DFT results

Calculations on hexagonal MgNi₂Te₃ (space group No. 182) (+1.6% biaxial strain in (0001), no Poisson relaxation) with GGA-PBEsol yield an average DOS within approximately ±0.4 eV of the Fermi level of 0.618 states/eV per atom, a strain energy E_s of 5.844 meV atom⁻¹ and an average in-plane stress (σ_xx + σ_yy)/2 (tensile > 0) of 2.836 GPa.
Calculations on α-KrF₂ (under 4 GPa pressure) with HSE06+D3 (remark: doubtful) yield a hole effective mass (harmonic mean over directions) of 2.162 m₀.
Calculations on SrBaNb2O6 (space group P4/mmm) with GGA-PBEsol yield an average DOS within approximately ±0.2 eV of the Fermi level of 0.249 states/eV per atom.
Calculations on Mg7S5Se2 (space group R-3m) (-0.8% biaxial strain in the (0001) plane) with MACE-MPA-0 (machine-learned potential) yield a strain energy E_s of 1.171 meV atom⁻¹ and an average in-plane stress (σ_xx + σ_yy)/2 (tensile > 0) of -1.281 GPa.
Calculations on orthorhombic InGaSTe (space group No. 46) (under 6 GPa pressure) with r²SCAN (remark: doubtful) yield a distance from gallium to the closest atom in its first coordination shell of 3.095 Å.
Calculations on CsAg2OCl (space group P4/mmm) with GGA-PBEsol yield a volume per atom of 24 A^3/atom.
Calculations on trigonal InAlN₂ (space group No. 156) with r²SCAN yield a hole effective mass (harmonic mean over directions) of 0.493 m₀.
Calculations on AuCu3-type TmIn₃ with PBEsol+U yield an average DOS within approximately ±0.2 eV of the Fermi level of 2.228 states/eV per atom, an average electron speed at the Fermi level of 1.928 10⁵ m/s, a degree of spin polarisation around E_F of -81.52 % and a maximum local spin moment of 1.254 μ_B.
With GGA-PBEsol, we obtain for CaPdAgPb2 (space group I-4m2) a formation energy from the elements of -0.2 eV per atom.
Calculations on tetragonal CdZn₄O₅ (space group No. 139) with HSE yield a formation energy from the elements of -1.3 eV per atom.
Calculations on triclinic C₂₂H₂₄S₂ (space group No. 2) (under 0.5 GPa pressure) with GAM (remark: doubtful) yield a hole effective mass (harmonic mean over directions) of 3.640 m₀.
Calculations on tetragonal La₂AsBi (space group No. 123) with BLYP yield a c33 of 111.0 GPa, a c44 of 23.58 GPa, a VRH Poisson's ratio of 0.239, a longitudinal wave velocity of the polycrystalline aggregate of 3.718 km/s, a transverse acoustic velocity v_T in polycrystalline form of 2.177 km/s and an elastic-constant Debye temperature T_D of 219.0 K.
Calculations on monoclinic Sc₂Mn₂CSi₂ (space group No. 12) (spin-restricted) with r²SCAN yield an average DOS within approximately ±0.2 eV of the Fermi level of 0.768 states/eV per atom and a ΔE vs. FM start of 206.3 meV per Mn atom.
Calculations on tetragonal Ni₂FeCo (space group No. 119) with MEAM (force field) (remark: without LO-TO splitting) yield a highest Γ-point phonon frequency of 303 cm-1.
As measured, Na3AlF6 (P21/c) has a refractive index of 1.35 (at 5000 nm). With G0W0+BSE, we obtain for tetragonal Na₃AlF₆ (space group No. 139) a binding energy of the lowest Q = 0 exciton of 2.007 eV and a refractive index at 589 nm including excitonic effects of 1.303.
With r²SCAN, we obtain for rhombohedral Cd₂InBiO₆ (space group No. 146) a volume per atom of 13 A^3/atom.
Measurements on C10F8 (P21/c) at ambient pressure find a volume of 11.76 Å³/atom (100 K, diffraction). With HSE06+D3(BJ), we obtain for monoclinic C₁₀F₈ (space group No. 14) (under 1.5 GPa pressure) a volume per atom of 11 A^3/atom.
With HSE, we obtain for monoclinic Cs₂CoSeSF (space group No. 8) (+1% uniaxial deformation along [112̄0]) (remark: doubtful) an electron band mass of 0.75 m₀.
With HSE, we obtain for trigonal Sn₃Ge₂Si₇ (space group No. 156) (remark: doubtful: it includes the strain energy of another functional's geometry) a formation energy from the elements of 0.1 eV per atom.
Calculations on monoclinic Ru₅Rh (space group No. 12) with SevenNet-0 (machine-learned potential) yield a volume per atom of 14 A^3/atom.
With MACE-MPA-0 (machine-learned potential), we obtain for fluorite-type NpH₂ ((001) biaxial strain, ε = +2.4%) (remark: not the ground state) a volume per atom of 12 A^3/atom.
With HSE, we obtain for monoclinic Na₂ScBiSe₂S₂ (space group No. 10) ((001) biaxial strain, ε = +0.5%) a lattice constant a of 6.993 Å, a b-axis lattice constant of 3.999 Å, a c-axis length of 7.202 Å, a density of 4.566 g/cc, a mean distance to the closest neighbouring atom of 2.760 Å and a distance from selenium to the closest atom in its first coordination shell of 2.749 Å.
With r²SCAN+rVV10, we obtain for monoclinic MnRuBr₆ (space group No. 12) a volume per atom of 27 A^3/atom.
With DFT-LDA, we obtain for NpCuSbO (space group P4/nmm) a volume per atom of 17 A^3/atom.
Calculations on hexagonal Zr₃Pd₂NiAl₃ (space group No. 189) (-0.5% uniaxial deformation along [112̄0]) with r²SCAN yield a volume per atom of 17 A^3/atom.
With HSE, we obtain for NaLaCu2I6 (space group R-3) a calculated energy band gap of 3.5 eV.
Calculations on orthorhombic Zn₂GaMg (space group No. 51) with optB88-vdW yield an average DOS within approximately ±0.2 eV of the Fermi level of 0.302 states/eV per atom.
With r²SCAN+D3(BJ), we obtain for rhombohedral SbGaSe₂Te (space group No. 160) (under 4 GPa pressure) a volume per atom of 24 A^3/atom.
With GGA-PBEsol, we obtain for orthorhombic Y₅ScGa₂O₂ (space group No. 38) a volume per atom of 20 A^3/atom.
With r²SCAN, we obtain for monoclinic Mg₂Sc₂Pd₃Pt₉ (space group No. 8) (Cm-type order, 33% pairs of dissimilar atoms) a volume per atom of 15 A^3/atom.
With HSE, we obtain for tetragonal AgCuIn₂S₄ (space group No. 121) (+3.38% [001]/[110] shear strain) a calculated direct band gap of 1.205 eV, a median optical transition energy of 6.512 eV, a strain energy E_s of 2.410 meV atom⁻¹ and a shear stress of 1.012 GPa.
With MACE-MPA-0 (machine-learned potential), we obtain for tetragonal Hf₈Ta (space group No. 139) a formation energy from the elements of 0.1 eV per atom.